First-principles data

With r²SCAN, we obtain for SnNb₂O₆ (space group C2/c, no. 15) a calculated direct band gap of 2.048 eV. With HSE, we obtain for MnBiAsO₅ (space group P1̄, no. 2) a calculated direct band gap of 3.783 eV and a maximum local spin moment of 4.600 μ_B. Calculations on Mg2AuAlTe4 (space group I-42m) with r²SCAN yield a calculated direct band gap of 1.662 eV. Calculations on GaAlSe₂ (space group P6̄m2, no. 187) with HSE06+D3 yield a calculated direct band gap of 2.381 eV and a median energy of optical excitations of 6.105 eV. With r²SCAN, we obtain for CdZnSSe (space group Pmm2, no. 25) a calculated direct band gap of 1.501 eV. Measurements on Cd0.5Zn0.5S0.5Se0.5 (wurtzite, P63mc) find a band gap of 2.45 eV (film, 300 K, optical transmission). With r²SCAN, we obtain for Rb₂MgPo₂ (space group Ibam, no. 72) a calculated direct band gap of 2.158 eV. With GW (G0W0@PBE), we obtain for GaAl5P6 (space group P31m) a calculated direct band gap of 2.900 eV. With DFT-LDA, we obtain for Co₂O₃ (space group Ia3̄, no. 206) (remark: doubtful: the gap is so narrow that the bands may be crossed or inverted) a calculated direct band gap of 0.246 eV. Calculations on PbZn₅Se₆ (space group P3m1, no. 156) (lattice fixed to that of PbZn₅S₆) with optB88-vdW yield a calculated direct band gap of 1.018 eV. With r²SCAN, we obtain for KMgAsO₄ (space group I4̄, no. 82) a calculated direct band gap of 4.651 eV. With GGA-PBEsol, we obtain for LaScO2Se (space group Cmcm) (+2.4% uniaxial strain along [100]) a calculated direct band gap of 2.142 eV. Calculations on SrH₂F₄ (space group Fddd, no. 70) (lattice fixed to that of CaH₂F₄) with GLLB-SC yield a calculated direct band gap of 14.14 eV. With sX-LDA, we obtain for Ca₂AgBiSe₄ (space group P2/m, no. 10) a calculated direct band gap of 1.430 eV. Calculations on Ca₆SnSiO₂ (space group P4/mmm, no. 123) (ε_biax = -1.2% in the (110) plane) with r2SCANh yield a calculated direct band gap of 0.433 eV. With GGA-PBEsol, we obtain for ScInAl2O6 (space group Cm) (on the lattice of InGaAl2O6) a calculated direct band gap of 3.007 eV. Calculations on Ga₂ClBr₅ (space group Pm, no. 6) with HSE06+D3 yield a calculated direct band gap of 4.780 eV.